ThIn (Pbcm) / DFT (r2SCAN) / ΔEf: -0.42 eV per atom
BaAu2 (No. 191) / DFT (r2SCAN) / ΔEf: -0.82 eV per atom
wurtzite-derived Zn2SbN3 (Cmc21) / DFT (r2SCAN) / ΔEf: 0.02 eV per atom
Cs2AgPS4 (No. 70) / r²SCAN+rVV10 / ΔEf: -0.91 eV per atom
Mn2TiO5 (No. 63) / r²SCAN+U / ΔEf: -2.44 eV per atom
Li3LaAs2 (P-3m1) / DFT (PBE) / ΔEf: -1.03 eV per atom
TiAg (P4/mmm) / DFT (r2SCAN) / ΔEf: -0.01 eV per atom [expt.: TiAg (P4/nmm): formation enthalpy -3.199 kJ/mol (powder, direct synthesis calorimetry)]
cobalt(II) oxide (No. 194) / r²SCAN+U / ΔEf: -1.18 eV per atom [expt.: CoO (cubic, Fm-3m): formation enthalpy -239.3 kJ/mol (298 K)]
KNaBi2Ti4O12 (No. 38) / DFT (r2SCAN) / ΔEf: -2.65 eV per atom
palladium(II) chloride (No. 71) / DFT (PBE) / ΔEf: -0.06 eV per atom [expt.: PdCl2 (hexagonal): formation enthalpy -173.2 kJ/mol (298 K)]
niobium oxide dichloride (No. 12) / DFT (PBE) / ΔEf: -1.85 eV per atom [expt.: NbOCl2 (C2): formation enthalpy -774 kJ/mol (298 K)]
Gd3SnC (Pm-3m) / DFT (r2SCAN) / ΔEf: -0.69 eV per atom
NaZnP (No. 194) / HSEsol / ΔEf: -0.48 eV per atom
CsSr2Br5 (No. 140) / HSEsol / ΔEf: -2.26 eV per atom
A-site-ordered perovskite LaCu3V4O12 / DFT (r2SCAN) / ΔEf: -2.28 eV per atom
Li4Ba5Cd2S9 (No. 166) / r²SCAN+rVV10 / ΔEf: -1.75 eV per atom
BaHf(BO3)2 (No. 148) / DFT (PBE) / ΔEf: -2.96 eV per atom
TaTeSe (Pmma) / r²SCAN+D4 / ΔEf: -0.67 eV per atom
antiperovskite Pr3InN / r²SCAN+rVV10 / ΔEf: -1.02 eV per atom
PaCBr (No. 59) / r²SCAN+rVV10 / ΔEf: -1.03 eV per atom
lithium orthogermanate (No. 63) / DFT (PBE) / ΔEf: -1.99 eV per atom
L12 VPt3, treated as non-magnetic / DFT (PBE) / ΔEf: -0.39 eV per atom [expt.: VPt3 (I4/mmm): formation enthalpy -110 kJ/mol (direct synthesis calorimetry at 1473 K)]
Mn2P3 (No. 54) / DFT (r2SCAN) / ΔEf: -0.33 eV per atom
La2NiPdO6 (P21/c) / DFT (r2SCAN) / ΔEf: -2.35 eV per atom
BaSbSe2F (No. 2) / r²SCAN+rVV10 / ΔEf: -1.94 eV per atom
Mg3Au (No. 198) / DFT (r2SCAN) / ΔEf: -0.34 eV per atom
magnesium alanate (No. 1), treated as non-magnetic / vdW-DF-cx / ΔEf: -0.02 eV per atom [expt.: MgAl2H8 (P-3m1): formation enthalpy -70.6 kJ/mol (at 298.15 K)]
ThNTe (P4/nmm) / r²SCAN+rVV10 / ΔEf: -1.57 eV per atom
ZrI2 (P-1) / r²SCAN+D3 / ΔEf: -0.98 eV per atom [expt.: ZrI2 (phase not stated): formation enthalpy -259 kJ/mol (298 K)]
Pb2MgF6 (No. 164) / hybrid DFT (HSE06) / ΔEf: -2.74 eV per atom
chrysoberyl-type beryllium chromite / r²SCAN+U / ΔEf: -2.58 eV per atom
Hg2SnSe4 (No. 31) / DFT (r2SCAN) / ΔEf: -0.32 eV per atom